Compound  Symmetry  Functional  Result  lab value
FrBaP  R-3m  r2SCAN+rVV10  calculated Eg^dir 1.38 eV  -
Sc4Ru7Ge6  Im-3m  r2SCAN meta-GGA  volume 15.7 A^3/atom  -
Al2ScLa3H18  P-3, trigonal  r2SCAN meta-GGA  calculated band gap Eg 2.11 eV  -
AgScF6  P-1  r2SCAN+rVV10  crystal density 4.16 g/cm³; cohesive energy 4.22 eV/atom  -
LiSbS2  R-3m, rhombohedral  PBE, averaged at 300 K  mean hole effective mass mh* 0.92 m_e  -
InBr  Cmcm, orthorhombic  r2SCAN+rVV10, with polar phonons by Feynman's polaron  phonon-renormalised electron mass (Fröhlich polaron) 0.313 m_e; large-polaron mass m_pol (holes) 0.382 m_e  -
MgF2  P-31m, trigonal  PBEsol, harmonic  lowest Γ-point optical phonon frequency (PBEsol, negative if imaginary) 156 cm-1; highest Γ-point phonon frequency without LO-TO splitting (PBEsol) 459 cm-1; lowest phonon frequency at cell-doubling q-points (PBEsol, negative if imaginary) 112 cm-1; PBEsol minimum phonon frequency ω_min (negative if imaginary, otherwise set to 0) 0 cm-1; upper edge of the PBEsol phonon spectrum 603 cm-1; PBEsol mean phonon frequency ⟨ω⟩ 315 cm-1  MgF2 (P42/mnm): highest zone-centre phonon = 515 cm⁻¹ (polarized Raman scattering at room temperature)
CaAl2C2  P-3m1  DFT (PBEsol)  crystal density 3.06 g/cm³  -